Computed values

Within r2SCAN, Y10PN (P2/m) (+3% biaxial strain in the (001) plane, other dimensions held) is found to have a lowest optical-branch frequency at the BZ center (negative for an imaginary mode) of 32.71 1/cm.
Within PET-OMat-S (machine-learned potential), HfTiAu2 (P4mm) (at 7.5 GPa) is found to have a cell volume per atom of 17.5 A^3/atom.
Within HSE06, NiAuIn (Imma) (+3% uniaxial strain along [010], other dimensions held) is found to have a lowest optical-branch frequency at the BZ center (negative for an imaginary mode) of 30.18 1/cm.
Be4SeO3 (P-43m) was studied in LDA, where its effective mass of electrons equals 0.44 m₀.
Cd3Zn2S3Se2 (R3m) was studied in PBEsol, where its hole effective mass (harmonic mean over directions) equals 0.250 m₀.
ZrMnCoGe (F-43m) was studied in GAM, where its polycrystalline longitudinal sound velocity equals 6.203 km/s, its transverse wave speed c_T in a polycrystalline solid equals 3.597 km/s and its Θ_D (elastic) equals 498.1 K.
CdZn2STeSe (C2) was studied in PBEsol, where its cell volume per atom equals 24.8 A^3/atom.
KLi2AsS4 (I-42m) was studied in PBEsol, where its E_form equals -0.88 eV per atom.
NaRb2TlI6 (R-3) was studied in PBEsol (remark: doubtful), where its hole effective mass (harmonic mean over directions) equals 1.466 m₀.
GaAl3N4 (C2/m) (at 12 GPa) was studied in GLLB-SC, where its computed band gap equals 5.81 eV. In the lab, Al0.75Ga0.25N (alloy, wurtzite, P63mc) shows a band gap of 5.25 eV (film, 300 K, deep-UV photoluminescence).
CaBeGe (F-43m) was studied in GW (G₀W₀@r2SCAN), where its computed direct band gap equals 2.109 eV.
chalcopyrite ZnSnP2 (I-42d) (at 1 GPa) was studied in PBEsol, where its cell volume per atom equals 22.0 A^3/atom.
Within HSE06, ScInW2N6 (Pm) (-3% biaxial strain in the (100) plane) is found to have a length of lattice vector a of 5.459 Å, a lattice parameter b of 3.389 Å, a lattice parameter c of 7.703 Å, a density of 7.390 g/cm3, a mean NN distance of 1.900 Å and a shortest bond length from In to its first coordination sphere of 2.121 Å.
Within HSE06, Pt2Cd3 (P-3m1) is found to have an E_form of -0.37 eV per atom.
Within PBEsol, Hf2AuC (R3m) (on the lattice of Nb2AuC) is found to have a product of resistivity and electron mean free path in the ab plane of 7.130 10⁻¹⁶ Ω m² and a ρλ along the c-axis of 20.73 10⁻¹⁶ Ω m².
Mg2SeTe (P3m1) (at 3 GPa) was studied in BLYP, where its computed direct band gap equals 2.022 eV.
Within PBEsol, In5AlSb6 (P3m1) is found to have an E_form of -0.06 eV per atom.
Within PET-MAD-S 1.6 (machine-learned potential), NbVC (I-42d) is found to have a modulus of rigidity (Hill average) of 100.3 GPa, a Young's modulus (Voigt–Reuss–Hill average) of 265.0 GPa, a stiffness matrix element C11 of 465.4 GPa, a stiffness matrix element C12 of 84.19 GPa, a stiffness matrix element C13 of 175.1 GPa and a stiffness matrix element C33 of 421.0 GPa.
Within vdW-DF3-opt2, SiP (R3m) (at 1 GPa) is found to have a cell volume per atom of 19.7 A^3/atom. In experiments on SiP (Cmc21) at ambient pressure, the volume is 20.64 Å³/atom (293 K, diffraction).
Within r2SCAN, MgAl2TiO6 (R-3) is found to have a computed direct band gap of 3.866 eV.
A15 Ti3Ir (Pm-3n) (+3.6% biaxial strain in the (001) plane, other dimensions held) was studied in r2SCAN (remark: without LO-TO splitting), where its maximum zone-center phonon frequency (no LO-TO splitting) equals 305 1/cm.
Within PBEsol, MgGa2SnAs4 (I-42m) is found to have an effective mass of electrons of 0.03 m₀.
TeS (P1) was studied in HSE06, where its computed direct band gap equals 1.339 eV.
Within PET-MAD-S 1.6 (machine-learned potential), BaPbTe2 (R-3m) is found to have a modulus of rigidity (Hill average) of 19.88 GPa, a Young's modulus (Voigt–Reuss–Hill average) of 50.08 GPa, a stiffness matrix element C11 of 59.71 GPa, a stiffness matrix element C12 of 17.14 GPa, a stiffness matrix element C13 of 26.92 GPa and a stiffness matrix element C33 of 51.42 GPa.
Within HSE06, HfSc3Ga4Sb4 (I4mm) is found to have a DOS within ~0.4 eV of E_F of 0.326 states/eV per atom.
Within LDA, Sc2HfN2 (R-3m) (remark: doubtful: it includes the strain energy of another functional's geometry) is found to have an E_form of -1.87 eV per atom.
AgCuIn2Te4 (I-4) (at 1 GPa) was studied in HSE06, where its cell volume per atom equals 31.6 A^3/atom.
Within r2SCAN, CdHgO2 (R-3m) is found to have a stiffness matrix element C11 of 103.9 GPa, a stiffness matrix element C12 of 56.89 GPa, a stiffness matrix element C13 of 81.41 GPa, a stiffness matrix element C33 of 285.3 GPa and a stiffness matrix element C44 of -0.75 GPa.
AgZn4 (C2/m) was studied in HSE06, where its computed band gap equals 0.00 eV.
Within PET-MAD-S 1.6 (machine-learned potential), Fr2AgGaF6 (Fm-3m) is found to have a lowest optical-branch frequency at the BZ center (negative for an imaginary mode) of -38.55 1/cm.
Within PBEsol, Rb4LiH5 (R-3m) is found to have a hole effective mass (harmonic mean over directions) of 1.250 m₀.
Within TPSS, Mg2Zn4SeTe5 (P3m1) (remark: doubtful: it includes the strain energy of another functional's geometry) is found to have an E_form of -0.59 eV per atom.